DFT results

r2SCAN run on HfZr2Pd4As4 (Pm) finished: cell volume per atom = 18.2 Å³/atom
r2SCAN run on La12Ni2Ir5 (C2/m) finished: cell volume per atom = 29.2 Å³/atom
r2SCAN+U run on Fr2RbFeF6 (Fm-3m) finished: cell volume per atom = 20.2 Å³/atom
r2SCAN run on CaPtF6 (C2/m) finished: cell volume per atom = 16.3 Å³/atom [lab value: CaPtF6 (R-3): volume 14.64 Å³/atom (diffraction)]
r2SCAN run on K2PaNpN4 (P2/m) finished: cell volume per atom = 17.6 Å³/atom
r2SCAN run on Cs4PtTe (P4/mmm) finished: cell volume per atom = 52.1 Å³/atom
r2SCAN+rVV10 run on InSb3Te6 (P2_1/m) finished: cell volume per atom = 34.1 Å³/atom
r2SCAN+rVV10 run on RbH2SeI (Pmma) finished: cell volume per atom = 31.2 Å³/atom
r2SCAN+rVV10 run on Cu2TeCl2 (P-1) finished: cell volume per atom = 21.2 Å³/atom
r2SCAN run on Li3AuSe2 (Ibam) finished: cell volume per atom = 19.5 Å³/atom
r2SCAN+rVV10 run on Tl3In2Br6 (C2/m) finished: cell volume per atom = 32.5 Å³/atom
r2SCAN run on Sr2La2MgRu3O12 (P1) finished: cell volume per atom = 12.3 Å³/atom
r2SCAN+U run on NiTe2O5 (Pnma) finished: cell volume per atom = 14.4 Å³/atom [lab value: volume 14.20 Å³/atom (diffraction)]
r2SCAN run on Y3(BO3)S3 (P-1) finished: cell volume per atom = 16.4 Å³/atom
r2SCAN+rVV10 run on LaPtSb (P63mc) finished: cell volume per atom = 25.1 Å³/atom
r2SCAN run on Ti2CrPd9 (P4/mmm) finished: cell volume per atom = 14.8 Å³/atom